Calculated properties

Crystal & Space group & Case & Functional & Remark & Result & observed \\
\hline
perovskite SrTaNO2 & I4/mcm & - & HSE06@PBE & - & computed E_gap 2.2 eV & band gap 2.1 eV (tetragonal perovskite, powder, diffuse reflectance) \\
In5GaP5Sb & #156 & Se(P) (site 3 of 5), with 20% selenium & DFT (PBEsol) & doubtful & total magnetization of the cell 0.000 μ_B; maximum local spin moment 0.000 μ_B & - \\
VC & - & (001)-oriented film, around 8 angstroms thick, outermost vanadium swapped out for tungsten & DFT (PBEsol) & - & N(E) within ~0.2 eV of EF 0.552 states/eV per atom & - \\
Ge2Ga2Te5 & #164 & - & DFT (r2SCAN) & - & N(E) within ~0.4 eV of EF 0.394 states/eV per atom & - \\
(1 1 0)-oriented rock-salt AgCl surface & #225 & 3.8 Å thick film & DFT (PBEsol) & - & electron affinity χ 4.3 eV & AgCl (Fm-3m): electron affinity 3 eV \\
(1 0 0)-oriented KAgSb2S4 surface & #5 & 6.8 Å thick film & PBE+D3 & - & ionization potential (IP) 4.8 eV & - \\
MgZnO2 & I41/amd & (001) surface, 8.6 Å film & DFT-LDA & doubtful: it includes the strain energy of another functional's geometry & surface formation energy 1.1 J m-2 & - \\
Mn3P2 & C2/m & - & DFT-LDA & - & N(E) within ~0.4 eV of EF 1.008 states/eV per atom; electron spin polarization in an energy window around EF -10.48 %; maximum local spin moment 2.587 μ_B & - \\